{"formula": "MnPt5Fe2", "sg": "I4/mmm", "xc": "PET-OMat-S (machine-learned potential)", "remark": "not the ground state", "bulk modulus [GPa]": 205}
{"formula": "PtIr3Mo4", "sg": "Fmm2", "xc": "SevenNet-l3i5 (machine-learned potential)", "bulk modulus [GPa]": 303}
{"formula": "Rh2Mg", "sg": "Fd-3m", "xc": "PBEsol", "bulk modulus [GPa]": 169}
{"formula": "otavite (cadmium carbonate)", "sg": "R-3c", "case": "P = 4.5 GPa", "xc": "PET-OMAD-S (machine-learned potential)", "bulk modulus [GPa]": 121, "experiment": "CdCO3 (R-3c): bulk modulus = 98 GPa (powder, 295 K, X-ray P-V data to 7.3 GPa)"}
{"formula": "HfSnK2Te3Se", "sg": "Pm", "xc": "PBEsol", "bulk modulus [GPa]": 31}
{"formula": "Mo8Si3Ge", "sg": "P422", "xc": "PET-MAD-S 1.6 (machine-learned potential)", "bulk modulus [GPa]": 208}
{"formula": "Co2Zn2Ge", "sg": "P-3m1", "xc": "HSE06", "bulk modulus [GPa]": 145}
{"formula": "Ni8PtPdCo2", "sg": "C2/m", "xc": "PBEsol", "remark": "doubtful: it relaxed to a cell whose proportions differ from the given one's by over 8%", "bulk modulus [GPa]": 230}
{"formula": "Ga2AuZnBa", "sg": "Imm2", "xc": "PBEsol", "bulk modulus [GPa]": 64}
{"formula": "InRh4ZrMg2", "sg": "P4/mmm", "xc": "PET-OMat-S (machine-learned potential)", "bulk modulus [GPa]": 140}
{"formula": "In2CuAuO4", "sg": "P-6m2", "xc": "PET-MAD-S 1.6 (machine-learned potential)", "bulk modulus [GPa]": 133}
{"formula": "AlPt2ScCa", "sg": "I-4m2", "xc": "PET-OMAD-S (machine-learned potential)", "bulk modulus [GPa]": 100}
{"formula": "NaK3N4I2", "sg": "Cm", "xc": "PET-MAD-S 1.6 (machine-learned potential)", "bulk modulus [GPa]": 14}
{"formula": "ordered Sr0.25Ca0.75Cl2", "sg": "Pm-3m", "xc": "PET-OMat-S (machine-learned potential)", "bulk modulus [GPa]": 37}
{"formula": "Al2In2PSb3", "sg": "P-4m2", "xc": "PBEsol", "bulk modulus [GPa]": 53}
{"formula": "MgGa2Se4 (magnesium gallium selenide)", "sg": "P-42m", "xc": "LDA", "bulk modulus [GPa]": 45}
{"formula": "Al4Ga2N5As", "sg": "Cm", "xc": "PBEsol", "bulk modulus [GPa]": 155}
{"formula": "ordered Si0.25Ge0.75S", "sg": "Cm", "xc": "r²SCAN+D3(BJ)", "bulk modulus [GPa]": 29}
{"formula": "Ag4Hf4ScY3", "sg": "Cm", "xc": "PET-MAD-S 1.6 (machine-learned potential)", "bulk modulus [GPa]": 71}
{"formula": "K3Rh3Te5Se", "sg": "Cm", "xc": "PET-OMat-S (machine-learned potential)", "bulk modulus [GPa]": 40}
{"formula": "GaInOSe2", "sg": "Cc", "xc": "r2SCAN", "remark": "doubtful: it relaxed to a cell whose proportions differ from the given one's by over 8%", "bulk modulus [GPa]": 14}
{"formula": "ZnIrHfY", "sg": "F-43m", "xc": "PBEsol", "bulk modulus [GPa]": 133}
{"formula": "BaAuCd3", "sg": "I4mm", "xc": "PBEsol", "bulk modulus [GPa]": 51}
{"formula": "In2AgSc", "sg": "Fm-3m", "xc": "HSE03", "bulk modulus [GPa]": 65}